monoclinic libethenite (Cu2(PO4)(OH)): theory against experiment

Volume
- calculated, r²SCAN: 11 Å³/atom
- calculated, r2SCAN+U: 11.04 Å³/atom
- lab: 10.99 Å³/atom (120 K, diffraction)